At the r2SCAN+rVV10 shifted to the HSE06 gap level, HfRb3S3 [C2/m] shows a long-wavelength limit of the optical refractive index n_∞ of 2.38, an optical dielectric constant of 5.67, a refractive index at 589 nm of 1.96, a Δn (long-wavelength limit) of 0.884, a birefringence at 589 nm of 0.913 and a direct absorption onset at α = 1 μm⁻¹ of 0.96 eV.
According to r2SCAN shifted to the HSE06 gap, K5O6Os [C2/m] has a long-wavelength limit of the optical refractive index n_∞ of 2.19, an optical dielectric constant of 4.79, a refractive index at 589 nm of 1.87, a Δn (long-wavelength limit) of 0.330, a birefringence at 589 nm of 0.770 and a direct absorption onset at α = 1 μm⁻¹ of 1.49 eV.
At the r2SCAN+U shifted to the HSE06 gap level, NaV2O4 [Pmmn] shows a long-wavelength limit of the optical refractive index n_∞ of 2.39, an optical dielectric constant of 5.73, a refractive index at 589 nm of 2.05, a Δn (long-wavelength limit) of 0.939, a birefringence at 589 nm of 0.705 and a direct absorption onset at α = 1 μm⁻¹ of 1.50 eV.
At the r2SCAN+rVV10 shifted to the HSE06 gap level, As5Cs7In3Nb [P-1] shows a long-wavelength limit of the optical refractive index n_∞ of 2.70, an optical dielectric constant of 7.27, a refractive index at 589 nm of 3.29, a Δn (long-wavelength limit) of 0.218, a birefringence at 589 nm of 0.723 and a direct absorption onset at α = 1 μm⁻¹ of 1.73 eV.
According to r2SCAN+U shifted to the HSE06 gap, Ba4NiO30Ta10 [C2] has a long-wavelength limit of the optical refractive index n_∞ of 2.12, an optical dielectric constant of 4.48, a refractive index at 589 nm of 2.17, a Δn (long-wavelength limit) of 0.041, a birefringence at 589 nm of 0.049 and an Abbe no. of 27.
At the r2SCAN shifted to the HSE06 gap level, N2O11Sr2Ti6 [Cm] shows a long-wavelength limit of the optical refractive index n_∞ of 2.31, an optical dielectric constant of 5.34, a refractive index at 589 nm of 2.43, a Δn (long-wavelength limit) of 0.179, a birefringence at 589 nm of 0.251 and an Abbe no. of 14.
According to r2SCAN+rVV10 shifted to the HSE06 gap, BiCs3La2Se6 [C2/m] has a long-wavelength limit of the optical refractive index n_∞ of 2.43, an optical dielectric constant of 5.88, a refractive index at 589 nm of 2.62, a Δn (long-wavelength limit) of 0.129, a birefringence at 589 nm of 0.186 and an Abbe no. of 8.9.
According to r2SCAN+U shifted to the HSE06 gap, C2KO6V [P-1] has a long-wavelength limit of the optical refractive index n_∞ of 1.70, an optical dielectric constant of 2.88, a refractive index at 589 nm of 1.72, a Δn (long-wavelength limit) of 0.248, a birefringence at 589 nm of 0.274 and an Abbe no. of 34.
According to r2SCAN shifted to the HSE06 gap, K2Hf(BO3)2 [R-3m] has a long-wavelength limit of the optical refractive index n_∞ of 1.70, an optical dielectric constant of 2.89, a refractive index at 589 nm of 1.72, a Δn (long-wavelength limit) of 0.071, a birefringence at 589 nm of 0.075 and an Abbe no. of 58.
According to r2SCAN+rVV10 shifted to the HSE06 gap, Br8Cs2RbU [P2/m] has a long-wavelength limit of the optical refractive index n_∞ of 1.89, an optical dielectric constant of 3.59, a refractive index at 589 nm of 1.62, a Δn (long-wavelength limit) of 0.176, a birefringence at 589 nm of 0.567 and a direct absorption onset at α = 1 μm⁻¹ of 1.35 eV.
According to r2SCAN shifted to the HSE06 gap, AgCuF6Zn [P-31c] has a long-wavelength limit of the optical refractive index n_∞ of 2.58, an optical dielectric constant of 6.65, a refractive index at 589 nm of 0.00, a Δn (long-wavelength limit) of 0.066, a birefringence at 589 nm of 0.000 and a direct absorption onset at α = 1 μm⁻¹ of 1.22 eV.
According to r2SCAN shifted to the HSE06 gap, Na2(OH)I [P21/m] has a long-wavelength limit of the optical refractive index n_∞ of 1.74, an optical dielectric constant of 3.03, a refractive index at 589 nm of 1.78, a Δn (long-wavelength limit) of 0.016, a birefringence at 589 nm of 0.014 and an Abbe no. of 27.
When Sm2CuO4 (I4/mmm) is measured, the electronic permittivity is 6.5 (single crystal, in the basal plane, 300 K, infrared reflectance). According to r2SCAN shifted to the HSE06 gap, T′-Sm2CuO4 [I4/mmm] has a long-wavelength limit of the optical refractive index n_∞ of 2.24, an optical dielectric constant of 5.01, a refractive index at 589 nm of 2.40, a Δn (long-wavelength limit) of 0.436, a birefringence at 589 nm of 0.625 and a direct absorption onset at α = 1 μm⁻¹ of 3.23 eV.
At the r2SCAN+rVV10 shifted to the HSE06 gap level, Bi6SiTe10 [R-3m] shows a long-wavelength limit of the optical refractive index n_∞ of 5.29, an optical dielectric constant of 28.0, a refractive index at 589 nm of 6.32, a Δn (long-wavelength limit) of 0.248, a birefringence at 589 nm of 0.399 and a direct absorption onset at α = 1 μm⁻¹ of 1.04 eV.
At the r2SCAN shifted to the HSE06 gap level, O14P5Yb [C2/c] shows a long-wavelength limit of the optical refractive index n_∞ of 1.54, an optical dielectric constant of 2.36, a refractive index at 589 nm of 1.54, a Δn (long-wavelength limit) of 0.026, a birefringence at 589 nm of 0.027 and an Abbe no. of 110.
At the r2SCAN shifted to the HSE06 gap level, Cu3O8Pb2SmSr2 [P4/mmm] shows a long-wavelength limit of the optical refractive index n_∞ of 2.42, an optical dielectric constant of 5.84, a refractive index at 589 nm of 2.66, a Δn (long-wavelength limit) of 0.160, a birefringence at 589 nm of 0.255 and a direct absorption onset at α = 1 μm⁻¹ of 2.27 eV.
According to r2SCAN+rVV10 shifted to the HSE06 gap, MoSe4Te4W3 [P3m1] has a long-wavelength limit of the optical refractive index n_∞ of 3.75, an optical dielectric constant of 14.1, a refractive index at 589 nm of 4.35, a Δn (long-wavelength limit) of 0.769, a birefringence at 589 nm of 0.957 and a direct absorption onset at α = 1 μm⁻¹ of 1.49 eV.
According to r2SCAN+U shifted to the HSE06 gap, Ca2O6VW [C2/m] has a long-wavelength limit of the optical refractive index n_∞ of 2.87, an optical dielectric constant of 8.26, a refractive index at 589 nm of 1.26, a Δn (long-wavelength limit) of 0.244, a birefringence at 589 nm of 0.482 and a direct absorption onset at α = 1 μm⁻¹ of 1.44 eV.
At the r2SCAN+rVV10 shifted to the HSE06 gap level, Hg2IBr3 [Pmm2] shows a long-wavelength limit of the optical refractive index n_∞ of 2.20, an optical dielectric constant of 4.83, a refractive index at 589 nm of 2.43, a Δn (long-wavelength limit) of 0.086, a birefringence at 589 nm of 0.164 and a direct absorption onset at α = 1 μm⁻¹ of 2.14 eV.
At the r2SCAN shifted to the HSE06 gap level, Ag3BiSe6Y2 [C2/m] shows a long-wavelength limit of the optical refractive index n_∞ of 3.18, an optical dielectric constant of 10.1, a refractive index at 589 nm of 3.87, a Δn (long-wavelength limit) of 0.161, a birefringence at 589 nm of 0.337 and a direct absorption onset at α = 1 μm⁻¹ of 2.20 eV.
At the r2SCAN+rVV10 shifted to the HSE06 gap level, MoSeS [P-3m1] shows a long-wavelength limit of the optical refractive index n_∞ of 3.54, an optical dielectric constant of 12.5, a refractive index at 589 nm of 4.59, a Δn (long-wavelength limit) of 0.775, a birefringence at 589 nm of 1.815 and a direct absorption onset at α = 1 μm⁻¹ of 1.96 eV.
At the r2SCAN shifted to the HSE06 gap level, Cs2RbSn2F7 [C2/m] shows a long-wavelength limit of the optical refractive index n_∞ of 1.62, an optical dielectric constant of 2.62, a refractive index at 589 nm of 1.65, a Δn (long-wavelength limit) of 0.035, a birefringence at 589 nm of 0.043 and an Abbe no. of 25.
According to r2SCAN+U+rVV10 shifted to the HSE06 gap, Cl5Cs2Mn [I4mm] has a long-wavelength limit of the optical refractive index n_∞ of 1.76, an optical dielectric constant of 3.11, a refractive index at 589 nm of 1.95, a Δn (long-wavelength limit) of 0.145, a birefringence at 589 nm of 0.238 and a direct absorption onset at α = 1 μm⁻¹ of 2.30 eV.
At the r2SCAN shifted to the HSE06 gap level, BaCuCm2O5 [P4/mbm] shows a long-wavelength limit of the optical refractive index n_∞ of 2.17, an optical dielectric constant of 4.69, a refractive index at 589 nm of 2.23, a Δn (long-wavelength limit) of 0.030, a birefringence at 589 nm of 0.049 and an Abbe no. of 23.